Computed values

Formula & Space group & System & Theory & Remark & Result & measured \\
\hline
SnZnO$_{2}$ & No. 99 & - & revTPSS & doubtful: it includes the strain energy of another functional's geometry & ΔE$_{f}$ -1.17 eV/atom & - \\
zinc-blende SiGe & - & (001) in-plane biaxial strain of -1.6% & HSE06@PBE & - & calculated band gap 0.90 eV & Si0.5Ge0.5 (alloy, amorphous): optical gap = 1.45 eV (film, hydrogenated a-Si,Ge:H, about 50 at.% Ge, glow discharge, Tauc plot) \\
Hf$_{2}$TiMoSi$_{4}$ & No. 47 & - & TPSS & - & density of states within about 0.2 eV of the Fermi energy 0.586 states/eV per atom & - \\
TaVS5 & Pm & - & DFT-PBEsol & - & volume 20.0 Å^3/atom & - \\
Cd4Te3Se & P-43m & -1.5% biaxial strain in the (111) plane & DFT (LDA) & - & a-axis lattice constant 6.289 Å; crystallographic density D$_{x}$ 6.087 g cm⁻³; mean NN distance 2.674 Å; shortest Se–neighbor distance in the first coordination shell 2.627 Å; d$_{max}$ from Se to its first coordination shell 2.628 Å; out-of-plane strain normal to (111) 1.341 % & - \\
Na2Hf3Cl8 & R3m & on the lattice of Na2Ti3Cl8 & DFT-r2SCAN & - & mean NN distance 2.574 Å; average of the 8 shortest interatomic distances from the Hf site 2.655 Å & - \\
Sn2GeSi & P-4m2 & -1% uniaxial strain along [110] & GFN1-xTB (tight binding) & - & ΔE vs. the undeformed cell 0.361 meV atom⁻¹; uniaxial stress (tension positive) -0.422 GPa & - \\
La2ScAlO6 & P4/mmm & at 8 GPa & CHGNet 0.3.0 (machine-learned potential) & - & volume 11.8 Å^3/atom & - \\
TiH (titanium monohydride) & No. 131 & P = 10 GPa & DFT-PBEsol & - & density of states within about 0.2 eV of the Fermi energy 0.535 states/eV per atom; mean magnitude of the group velocity on the Fermi surface 2.485 10⁵ m/s & - \\
Zn$_{2}$InAl$_{3}$O$_{8}$ & No. 8 & (010) in-plane biaxial strain of -4.5% & DFT-PBE & - & volume 10.3 Å^3/atom & - \\
PdIn$_{2}$Si$_{2}$ & No. 164 & - & DFT (LDA) & - & ΔE$_{f}$ 0.01 eV/atom & - \\
FeCo$_{2}$NiB$_{4}$ & No. 6 & - & PET-OMat-S (machine-learned potential) & - & ΔE$_{f}$ -0.34 eV/atom & - \\
MgScTe2I & P2/m & - & DFT-PBEsol & - & crystallographic density D$_{x}$ 5.262 g cm⁻³; mean NN distance 2.868 Å; a-axis lattice constant 4.025 Å; lattice constant b 3.960 Å; c-axis length 9.047 Å; interaxial angle β in the conventional cell 99.03 degrees & - \\
GeSi$_{3}$O$_{8}$ & No. 10 & (001) in-plane biaxial strain of +1% & GLLB-SC & - & effective mass of electrons 0.49 m_0 & - \\
W4SeTe7 & P3m1 & - & rVV10 & - & G$_{VRH}$ 29.44 GPa; Young's modulus (Voigt–Reuss–Hill average) 71.59 GPa; elastic stiffness coefficient c$_{11}$ 127.5 GPa; elastic stiffness coefficient c$_{12}$ 26.68 GPa; elastic stiffness coefficient c$_{13}$ 14.17 GPa & - \\
Pb$_{3}$C$_{2}$Ge & No. 119 & - & DFT (LDA) & - & bulk modulus 77 GPa & - \\
SnSi$_{2}$ & No. 119 & - & DFT-PBEsol & without LO-TO splitting & highest optical phonon frequency at Γ 434 1/cm & - \\
Sc5AlN6 & C2/m & - & DFT-r2SCAN & - & effective mass of electrons 0.26 m_0 & - \\
Ga$_{3}$AlSb$_{2}$As$_{2}$ & No. 25 & (100) in-plane biaxial strain of +1% & DFT-PBEsol & - & ΔE vs. the undeformed cell 1.904 meV atom⁻¹; average in-plane normal stress (+ tensile, − compressive) 1.241 GPa & - \\
InBP$_{2}$ & No. 160 & - & PET-OMAD-S (machine-learned potential) & without LO-TO splitting & highest optical phonon frequency at Γ 700 1/cm & - \\
cubic lithium sulphide & - & (001) in-plane biaxial strain of -1% & AM05 & - & volume 15.2 Å^3/atom & unstrained Li2S (Fm-3m): volume = 15.62 Å³/atom (diffraction) \\
NbMn & No. 65 & - & DFT-PBE & - & total magnetic moment per atom 0.35 μB/atom & - \\
K$_{2}$TaNbO$_{6}$ & No. 123 & - & LAK & - & ΔE$_{f}$ -2.96 eV/atom & - \\
Ba$_{3}$SeTe$_{2}$ & No. 187 & - & DFT-PBEsol & - & crystallographic density D$_{x}$ 5.161 g cm⁻³; mean NN distance 3.407 Å; a-axis lattice constant 4.734 Å; c-axis length 12.37 Å; Ba-site bond distance averaged over the first neighbor shell 3.472 Å & - \\